PBEsol predicts that tetragonal YC2 (I4/mmm) (+2% biaxial strain in the (001) plane, other dimensions held) has a density of electronic states g(E) within roughly 0.2 eV on either side of the Fermi level of 0.257 states/eV per atom, a ⟨v$_F$⟩ of 9.298 10⁵ m/s, an elastic strain energy of 8.797 meV atom⁻¹ and a mean biaxial stress (tension positive) of 4.987 GPa.
HSE06 predicts that V$_3$W$_5$ (Im-3m) (-1.5% isotropic strain within the (110) plane) has a density of electronic states g(E) within roughly 0.2 eV on either side of the Fermi level of 0.469 states/eV per atom, an elastic strain energy of 5.563 meV atom⁻¹ and a mean biaxial stress (tension positive) of -5.153 GPa.
r2SCAN+rVV10 predicts that MnCo$_7$ (Fm-3m) has a density of electronic states g(E) within roughly 0.2 eV on either side of the Fermi level of 0.623 states/eV per atom, a spin polarization around the Fermi energy of -57.35 % and a max. atomic spin moment m$_s$ of 3.354 Bohr magnetons.
optB88-vdW gives NbVRuC (P-6m2) a density of electronic states g(E) within roughly 0.2 eV on either side of the Fermi level of 0.766 states/eV per atom.
r2SCAN gives Ti$_2$RhC (P6$_3$/mmc) (in the V$_2$RhC lattice) a density of electronic states g(E) within roughly 0.2 eV on either side of the Fermi level of 0.410 states/eV per atom.
SOGGA11 predicts that delta′-Ti$_2$N (-3% isotropic strain within the (100) plane) has a density of electronic states g(E) within roughly 0.2 eV on either side of the Fermi level of 0.473 states/eV per atom, an elastic strain energy of 28.07 meV atom⁻¹ and a mean biaxial stress (tension positive) of -11.58 GPa.
LDA predicts that MnCo$_2$Pb$_3$ (Cmmm) has a density of electronic states g(E) within roughly 0.2 eV on either side of the Fermi level of 1.150 states/eV per atom, a spin polarization around the Fermi energy of -12.80 % and a max. atomic spin moment m$_s$ of 3.087 Bohr magnetons.
LDA gives Cu$_4$PtAl$_5$ (P4/mmm) a density of electronic states g(E) within roughly 0.2 eV on either side of the Fermi level of 0.247 states/eV per atom.
SG4 gives TiMo5Sb2 (P-4m2) a density of electronic states g(E) within roughly 0.2 eV on either side of the Fermi level of 0.555 states/eV per atom.
PBEsol gives Ba$_3$MgO (Pm-3m) a density of electronic states g(E) within roughly 0.2 eV on either side of the Fermi level of 1.016 states/eV per atom, a G$_H$ of 12.90 GPa, a VRH-averaged elastic modulus E of 33.79 GPa, an elastic stiffness constant C$_{11}$ of 38.46 GPa, an elastic stiffness constant C$_{12}$ of 25.14 GPa and an elastic stiffness constant C$_{44}$ of 20.04 GPa.
OFR2 predicts that YTiB4 (P6/mmm) has a density of electronic states g(E) within roughly 0.2 eV on either side of the Fermi level of 0.258 states/eV per atom.
HSE06 gives MoPt (Pmma) (-1.6% biaxial strain in the (010) plane) a density of electronic states g(E) within roughly 0.2 eV on either side of the Fermi level of 0.423 states/eV per atom, a ⟨v$_F$⟩ of 5.382 10⁵ m/s, an elastic strain energy of 17.19 meV atom⁻¹ and a mean biaxial stress (tension positive) of -11.79 GPa.
PBEsol predicts that AgCu2Br4 (I-4) has a density of electronic states g(E) within roughly 0.2 eV on either side of the Fermi level of 0.910 states/eV per atom, a G$_H$ of 7.58 GPa, a VRH-averaged elastic modulus E of 20.05 GPa, an elastic stiffness constant C$_{11}$ of 23.66 GPa, an elastic stiffness constant C$_{12}$ of 15.41 GPa and an elastic stiffness constant C$_{13}$ of 16.68 GPa.
LDA predicts that Sn$_2$Ge$_5$C (Cmm2) (+1.6% isotropic strain within the (100) plane) has a density of electronic states g(E) within roughly 0.2 eV on either side of the Fermi level of 0.118 states/eV per atom, an elastic strain energy of 5.513 meV atom⁻¹ and a mean biaxial stress (tension positive) of 2.359 GPa.
HSE06 predicts that PtNi$_2$Al$_3$ (P4/mmm) has a density of electronic states g(E) within roughly 0.2 eV on either side of the Fermi level of 0.301 states/eV per atom.
r2SCAN gives Cu$_5$In (P-62m) a density of electronic states g(E) within roughly 0.2 eV on either side of the Fermi level of 0.283 states/eV per atom.
r2SCAN+SOC gives Sc2Rh4Cu2B (I4/mmm) a density of electronic states g(E) within roughly 0.2 eV on either side of the Fermi level of 0.257 states/eV per atom.
vdW-DF-cx predicts that fct FePt has a density of electronic states g(E) within roughly 0.2 eV on either side of the Fermi level of 0.640 states/eV per atom, a ⟨v$_F$⟩ of 5.056 10⁵ m/s, a spin polarization around the Fermi energy of -40.06 % and a max. atomic spin moment m$_s$ of 2.865 Bohr magnetons. In the lab, FePt (P4/mmm) shows an ordered moment of 2.8 μB (for Fe, by neutron diffraction, on a bulk sample).
LDA gives BaCaZn2In2 (P-3m1) a density of electronic states g(E) within roughly 0.2 eV on either side of the Fermi level of 0.452 states/eV per atom.
WC predicts that Ta$_3$Pt (Pm-3n) has a density of electronic states g(E) within roughly 0.2 eV on either side of the Fermi level of 1.247 states/eV per atom.
r2SCAN gives cubic perovskite BaMoO$_3$ (Pm-3m) (+1% [001] uniaxial strain) a density of electronic states g(E) within roughly 0.2 eV on either side of the Fermi level of 0.385 states/eV per atom, an elastic strain energy of 0.464 meV atom⁻¹ and a σ$_{uniaxial}$ (tensile > 0) of 1.524 GPa.
r2SCAN predicts that Ru (R-3m) has a density of electronic states g(E) within roughly 0.2 eV on either side of the Fermi level of 0.837 states/eV per atom and a ⟨v$_F$⟩ of 5.614 10⁵ m/s.
r2SCAN+rVV10 predicts that ZrTiZn$_4$ (F-43m) has a density of electronic states g(E) within roughly 0.2 eV on either side of the Fermi level of 0.383 states/eV per atom, a spin polarization around the Fermi energy of 11.76 % and a max. atomic spin moment m$_s$ of 1.500 Bohr magnetons.
PBEsol predicts that HfZrTi$_2$Si$_2$ (Cm) has a density of electronic states g(E) within roughly 0.2 eV on either side of the Fermi level of 0.522 states/eV per atom, a G$_H$ of 97.82 GPa, a VRH-averaged elastic modulus E of 238.8 GPa, a direction-averaged Drude plasma frequency of 3.051 eV, a (ρλ)_avg over directions of 19.93 10⁻¹⁶ Ω m² and a Hill-averaged Poisson ratio of 0.221.